Computed values

* SrGaSnH (space group P3m1): DFT (PBE) a 4.483 Å, unit-cell edge length c 5.185 Å; vs measured: a = 4.483, c = 5.191 Å (diffraction)
* SnSi2CGe2 (space group #8): DFT (PBE) a 12.69 Å, unit-cell parameter b 3.690 Å, unit-cell edge length c 5.458 Å, ρ 4.746 g/cm³, mean nearest-neighbour distance 2.155 Å, angle between the a and c axes of the conventional cell 114.6 deg